Computed values

In2AlP2Sb (Imm2) was studied in HSE06, where its calculated lowest direct bandgap equals 0.955 eV. HfGeSi2O8 (C2) was studied in PBE (remark: doubtful), where its directionally averaged hole effective mass (harmonic mean) equals 3.106 mₑ. Within MACE-MPA-0 (machine-learned potential), In4As3P (P-43m) is found to have an estimated Vickers hardness (empirical correlation) of 3.401 GPa, a polycrystalline P-wave velocity of 4.110 km/s, a polycrystalline transverse sound velocity of 2.093 km/s and a θ_D from the mean sound velocity of 227.6 K. Co3NiSi8 (Pmmm) (+1% biaxial strain in the (001) plane) was studied in PET-OMAD-S (machine-learned potential), where its cell volume per atom equals 12.7 Å³ per atom. Within GFN1-xTB (tight binding), ordered Si0.5Ge0.5 (Imm2) (-2.25% biaxial strain in the (100) plane, other dimensions held) (remark: without LO-TO splitting) is found to have a top zone-centre optical mode of 451 1/cm. Measurements on Si0.5Ge0.5 (diamond-type random alloy, Fd-3m) find a highest zone-centre phonon of 490 cm⁻¹ (film, 300 K, Raman scattering). IrCoSi4 (P4/mmm) was studied in r²SCAN+rVV10, where its density of states N(E) averaged over approximately E_F ± 0.2 eV equals 0.286 states/eV per atom. MnN (manganese mononitride) (I4/mmm) was studied in revPBE, where its net spin moment equals 0.00 μB/atom. Within HSE06@PBE, SnSiO4 (P2) is found to have a calculated lowest direct bandgap of 4.567 eV.